europium iron garnet (EuIG) was studied in r2SCANh, where its calculated energy band gap equals 1.62 eV.

Li2In2SiSe6 in Cc (structure relaxed with r2SCAN+rVV10) was studied in an optimally tuned hybrid with spin-orbit coupling, where its calculated energy band gap equals 3.03 eV. Experimentally, it has a band gap of 2.54 eV (powder).

Within B3LYP, hambergite (Be2(BO3)(OH)) is found to have a calculated energy band gap of 7.90 eV.

antimony sulfide bromide in Pnma (structure relaxed with r2SCAN+rVV10) was studied in an optimally tuned hybrid with spin-orbit coupling, where its calculated energy band gap equals 2.44 eV. Measurements on SbSBr (Pnma) find a band gap of 2.2 eV.

Within G0W0@r2SCAN, ScF3 in Pm-3m (on the r2SCAN structure) is found to have a calculated energy band gap of 11.70 eV.

Within r2SCANh, beta-ruthenium tetraphosphide (at the r2SCAN geometry) is found to have a calculated energy band gap of 1.86 eV. When it is measured, the band gap is 0.64 eV (h, triclinic, powder, 400 to 550 K, thermal gap, twice the resistivity activation energy, resistivity vs temperature).

Within vdW-DF2, rocksalt cobalt monoxide in Fm-3m is found to have a calculated energy band gap of 0.19 eV.

defect chalcopyrite mercury selenogallate (structure relaxed with r2SCAN+rVV10) was studied in an optimally tuned hybrid with spin-orbit coupling, where its calculated energy band gap equals 2.01 eV. Experiment gives it a band gap of 1.95 eV (single crystal, photoelectric measurements).